monoclinic SrGa₂O(BO₃)₂ in Cm was studied in r2SCAN, where its computed E_gap equals 4.6 eV. SrCd15O16 in Im-3m was studied in HSE06, where its computed E_gap equals 1.1 eV. Within DD-r2SCANH with spin-orbit coupling, Rb2UO4 in I4/mmm is found to have a computed E_gap of 4.4 eV. tetragonal ZnBe₃Se₄ in I4̄2m was studied in HSE06, where its computed E_gap equals 3.5 eV. In the lab, Bi4GeTe7 (P-3m1) shows a band gap of 0.21 eV (powder, temperature dependence of resistivity in the intrinsic region). Bi4GeTe7 in P-3m1 was studied in HSE06 (remark: without spin-orbit coupling), where its computed E_gap equals 0.9 eV. When AgBiS2 (phase not stated) is measured, the band gap is 0.9 eV (reflectivity). Within HSE06, rhombohedral AgBiS₂ in R3̄m is found to have a computed E_gap of 1.1 eV. Within HSE06, Ba2Ir3O8 in C2/m is found to have a computed E_gap of 0.4 eV. Within HSEsol, trigonal Rb₂KRhCl₆ in P3̄m1 is found to have a computed E_gap of 3.6 eV. Within r2SCAN, MgNi2Sn in Fm-3m is found to have a computed E_gap of 0.0 eV. Within HSEsol, CaAgO2 in C2/m is found to have a computed E_gap of 1.2 eV. Within HSE06, rhombohedral Ca₂AsBr in R3̄m is found to have a computed E_gap of 2.2 eV. Within r2SCANh, triclinic Ag₈Ga₇SbO₁₆ in P1 is found to have a computed E_gap of 1.9 eV.